First-principles data

* cubic Mn3AlC (Pm-3m): r2SCAN V/N 12.4 Å³/atom
* Zr2CuSb3 (P-4m2): HSEsol V/N 21.4 Å³/atom; vs observed: volume = 22.51 Å³/atom (diffraction)
* rhombohedral SrPb2SnTe4 (R-3m): r2SCAN V/N 35.1 Å³/atom
* monoclinic Ca2LaSbO6 (P21), non-spin-polarized: r2SCAN V/N 13.7 Å³/atom
* LiTlCl4 (C2/m): r²SCAN+rVV10 V/N 23.8 Å³/atom
* CaMgSi (Pnma): r²SCAN+rVV10 V/N 22.6 Å³/atom; vs observed: volume = 22.93 Å³/atom (296 K, diffraction)
* orthorhombic KSrP (Pnma): r2SCAN V/N 31.9 Å³/atom
* CaBeSi2Sb4 (I-4): r2SCAN V/N 29.6 Å³/atom